Task: estimate the r2SCAN result for LaMgAg (P-62m).
Answer: a-axis lattice constant 7.939 angstrom and cell parameter along the c axis 4.340 angstrom
In experiments on it, a = 7.853 Å (ZrNiAl type).

Q: What does PBEsol give for germanium-doped Hf0.5Zr0.5O2 in the polar Pca2_1 phase, Ge on 9.38% of cation sites (cell and ions relaxed to zero stress, single Zr15Hf14Ge3O64 SQS cell) (remark: not checked against measurements)?
A: The unit-cell parameter a is 5.278 angstrom, the unit-cell edge b is 4.997 angstrom and the cell parameter c is 5.043 angstrom.

Q: What does LDA give for Hf0.5Zr0.5O2 in space group Pca2₁ (No. 29) ((111) film, 0% biaxial strain, one Hf16Zr16O64 SQS) (remark: not checked against measurements)?
A: The unit-cell parameter a is 5.197 angstrom, the unit-cell edge b is 4.998 angstrom and the cell parameter c is 5.014 angstrom.

Task: estimate the LDA result for rs-MgO (16-f.u. supercell, 4 Mg replaced with Be) (one quasi-random cell, (111) film clamped to the lattice of VN, space group P1, pseudocubic axes a ≤ b ≤ c) (remark: not checked against measurements; for one orientation of the dopants).
Answer: cell parameter a 4.057 angstrom, cell parameter along the b axis 4.070 angstrom, unit-cell edge length c 4.144 angstrom, V per formula unit 17.09 Å^3 and maximum absolute deviation of the lattice angles α, β, γ from 90° 2.1 deg

Q: What does r2SCAN+rVV10 give for Zn/Hf co-substituted wurtzite GaN with cation-site fractions of 4.17% Zn and 4.17% Hf (cell and ions relaxed to zero stress, single Ga44Zn2Hf2N48 SQS cell) (remark: not checked against measurements)?
A: The unit-cell parameter a is 3.196 angstrom and the cell parameter c is 5.188 angstrom.

Task: estimate the r2SCAN result for GaN, layered hexagonal, buckling suppressed by constraint, La dopant on 16.7% of cation sites (in-plane lattice fixed to that of wurtzite (0001) at +3% biaxial strain, one Ga40La8N48 special quasirandom structure) (remark: not checked against measurements).
Answer: unit-cell parameter a 3.421 angstrom and cell parameter c 5.148 angstrom

Task: estimate the LDA result for layered hexagonal (held flat) GaN with Sr on 8.33% of the cation sites and Zr on 8.33% of the cation sites (stress-free, one quasi-random Ga40Sr4Zr4N48 cell) (remark: not checked against measurements).
Answer: unit-cell parameter a 3.396 angstrom and cell parameter c 4.690 angstrom

Task: estimate the RPBE result for rock-salt ScP.
Answer: a-axis lattice constant 5.359 angstrom
When it is measured, a = 5.312 Å (X-ray diffraction).

Task: estimate the LDA result for a rutile TiO2 supercell (24 formula units) containing 1 oxygen vacancy and 2 Y substituting for Ti (most stable ordering identified (P1), optimized at zero stress, undistorted rutile axes labeled so that a ≤ b) (remark: not checked against measurements; the rutile cell can't hold a distortion that may lower it).
Answer: cell parameter a 4.597 angstrom, cell parameter along the b axis 4.599 angstrom, unit-cell edge length c 2.981 angstrom, V per formula unit 31.49 Å^3 and maximum absolute deviation of the lattice angles α, β, γ from 90° 2.0 deg

Q: What does r2SCAN give for B2 PdBe (Pm-3m, No. 221) (remark: the lattice has imaginary phonons at 295 K in one or more functionals)?
A: The a-axis lattice constant is 2.8129 angstrom.
Measurements on it find a = 2.819 Å (cubic).

Q: What does r2SCAN+rVV10 give for Mg+Zr co-substituted GaN in the zinc blende structure (cation site fractions: Mg 25%, Zr 25%) (cell and ions relaxed to zero stress, single Ga24Mg12Zr12N48 SQS cell) (remark: not checked against measurements)?
A: The unit-cell parameter a is 4.666 angstrom.

Task: estimate the LDA result for Zn+Ta co-substituted AlN in the zinc blende structure (cation site fractions: Zn 4.17%, Ta 2.08%) (cell and ions relaxed to zero stress, single Al45Zn2TaN48 SQS cell) (remark: not checked against measurements).
Answer: unit-cell parameter a 4.360 angstrom

Task: estimate the r2SCAN result for Mg+Ta co-substituted AlN in the zinc blende structure (cation site fractions: Mg 4.17%, Ta 2.08%) (cell and ions relaxed to zero stress, single Al45Mg2TaN48 SQS cell) (remark: not checked against measurements).
Answer: unit-cell parameter a 4.394 angstrom

Q: What does r2SCAN give for As3 Sn4 (R-3m, No. 166) (remark: without dispersion, so weakly bound layers or chains may lie too far apart)?
A: The hexagonal lattice constant a is 4.111 angstrom and the c (hexagonal axes) is 36.438 angstrom.

Task: estimate the RPBE result for cubic LaH2.
Answer: a-axis lattice constant 5.708 angstrom
As measured, it has a = 5.669 Å (fcc).

Task: estimate the r2SCAN result for sphalerite-type Ga0.75Sc0.25N with Y occupying 8.33% of the cation sublattice (cell and ions relaxed to zero stress, single Ga32Sc12Y4N48 SQS cell) (remark: not checked against measurements).
Answer: unit-cell parameter a 4.655 angstrom